DFT results

- CdZn3Te4 (P3m1), +2.4% biaxial strain in the (0001) plane, other dimensions held: PBEsol (remark: without LO-TO splitting) highest phonon wavenumber at q = 0 (without LO–TO splitting) 183 cm⁻¹
- tetragonal VTaK₂O₆ (P4/mmm): PET-MAD-S 1.6 (machine-learned potential) (remark: without LO-TO splitting) highest phonon wavenumber at q = 0 (without LO–TO splitting) 756 cm⁻¹
- wurtzite MgO, ε_biax = +3% in the (112̄0) plane: PBE (remark: without LO-TO splitting) highest phonon wavenumber at q = 0 (without LO–TO splitting) 504 cm⁻¹; vs measured: unstrained MgO (rocksalt, Fm-3m): highest zone-centre phonon = 396 cm⁻¹ (single crystal, 300 K, infrared spectroscopic ellipsometry)
- WSeTe, 2D form, uniaxial ε = +2.25% along the shortest lattice translation: Stillinger-Weber (force field) (remark: without LO-TO splitting) highest phonon wavenumber at q = 0 (without LO–TO splitting) 343 cm⁻¹
- rhombohedral GaInPAs (R3m), using the InAlPAs cell parameters: PBE (remark: without LO-TO splitting) highest phonon wavenumber at q = 0 (without LO–TO splitting) 307 cm⁻¹
- rhombohedral AlRuLa₂O₆ (R3̄): PET-OMat-S (machine-learned potential) (remark: without LO-TO splitting) highest phonon wavenumber at q = 0 (without LO–TO splitting) 707 cm⁻¹
- α-Li₂O, ε_biax = +2.4% in the (110) plane: PBE+D3 (remark: without LO-TO splitting) highest phonon wavenumber at q = 0 (without LO–TO splitting) 557 cm⁻¹; vs measured: unstrained Li2O (antifluorite, Fm-3m): highest zone-centre phonon = 520 cm⁻¹ (powder, Raman spectroscopy)
- trigonal Cs₃Sb₂Br₉: r2SCAN (remark: without LO-TO splitting) highest phonon wavenumber at q = 0 (without LO–TO splitting) 206 cm⁻¹; vs measured: highest zone-centre phonon = 210 cm⁻¹ (layered vacancy-ordered perovskite, powder, 300 K, Raman spectroscopy)
- hexagonal CrSi₂ (P6₄22), uniaxial strain ∥ [0001]: +2.4%, transverse dimensions constant: r2SCAN (remark: without LO-TO splitting) highest phonon wavenumber at q = 0 (without LO–TO splitting) 469 cm⁻¹; vs measured: CrSi2 (P6222): highest zone-centre phonon = 456 cm⁻¹ (the highest Raman-active mode, at 295 K, by Raman spectroscopy, on a single crystal)
- orthorhombic HfGe₂SiO₈ (Pmmm): PBE (remark: without LO-TO splitting) highest phonon wavenumber at q = 0 (without LO–TO splitting) 875 cm⁻¹
- orthorhombic Hf₂ScNaO₆ (Amm2): MACE-MPA-0+D3(BJ) (machine-learned potential) (remark: without LO-TO splitting) highest phonon wavenumber at q = 0 (without LO–TO splitting) 824 cm⁻¹
- tetragonal ordered SnS₀.₅Se₀.₅ (P4/mmm), +0.8% strain applied along the [100] axis: WC (remark: without LO-TO splitting) highest phonon wavenumber at q = 0 (without LO–TO splitting) 100 cm⁻¹
- CdSiN2 (R3m), on the lattice of ZnSiN2: PET-OMAD-S (machine-learned potential) (remark: without LO-TO splitting) highest phonon wavenumber at q = 0 (without LO–TO splitting) 1205 cm⁻¹
- Na2TaNbO6 (R3): MACE-MPA-0 (machine-learned potential) (remark: without LO-TO splitting) highest phonon wavenumber at q = 0 (without LO–TO splitting) 906 cm⁻¹
- trigonal ordered Ga₀.₅Al₀.₅As (P3m1): PBEsol (remark: without LO-TO splitting) highest phonon wavenumber at q = 0 (without LO–TO splitting) 354 cm⁻¹
- WTe₂, 2D form, in-plane uniaxial ε = +0.8%, ⊥ shortest lattice translation: Stillinger-Weber (force field) (remark: without LO-TO splitting) highest phonon wavenumber at q = 0 (without LO–TO splitting) 264 cm⁻¹